First-principles data

1. nickel: PBE elastic constant C12 156.8 GPa, elastic constant C44 127.8 GPa, largest atomic spin magnetic moment 0.649 μ_B, Hill-averaged Poisson ratio 0.294, polycrystalline longitudinal elastic wave velocity vl 5.982 km/s, polycrystalline shear wave velocity 3.230 km/s [lab value: C12 = 153 GPa (fcc), C44 = 123.5 GPa (fcc, single crystal, 300 K, adiabatic), ordered moment = 0.6 μB (for Ni, reduced to saturation at 0 K), Poisson's ratio = 0.309 (polycrystal, static optical interferometry), longitudinal speed of sound = 5.6 km/s (isotropic), transverse speed of sound = 3.017 km/s (fcc, polycrystal)]
2. SnTi₃O₄ in Imm2: GFN1-xTB (tight binding) (remark: doubtful: it relaxed to a cell whose proportions differ from the given one's by over 8%) lowest optical phonon frequency at Γ (imaginary shown as negative) 68.63 1/cm
3. ordered Mg₀.₂₅Cd₀.₇₅Te in Cm, +2.4% biaxial strain in the (010) plane, other dimensions held: HSE06@PBE calculated band-gap energy 1.64 eV
4. AlIn₂AsSb₂ in P3m1, at 6 GPa: PBEsol (remark: without LO-TO splitting) highest phonon wavenumber at q = 0 (without LO–TO splitting) 379 1/cm
5. Zr₄CN₃ in Pm3̄m, -2.4% biaxial strain in the (001) plane: PBEsol D(E) averaged from about 0.2 eV below to about 0.2 eV above EF 0.277 states/eV per atom, elastic strain energy 30.27 meV/atom, average in-plane stress (σxx + σyy)/2 (tensile > 0) -17.82 GPa
6. InScO3 in P63/mmc: HSE06 calculated direct band gap 4.004 eV
7. Ga₆Te₃SeS₂, free-standing 2D crystal: r2SCAN avg. NN distance rNN 2.450 Å, separation of the outermost nuclei along the surface normal 5.236 Å, a-axis lattice constant 3.885 Å, length of lattice vector b 19.97 Å, mean bond length between the Ga site and its 4 nearest neighbours 2.506 Å
8. zinc(II) selenide: HSE06@PBE calculated band-gap energy 2.36 eV [lab value: band gap = 2.7 eV (bulk)]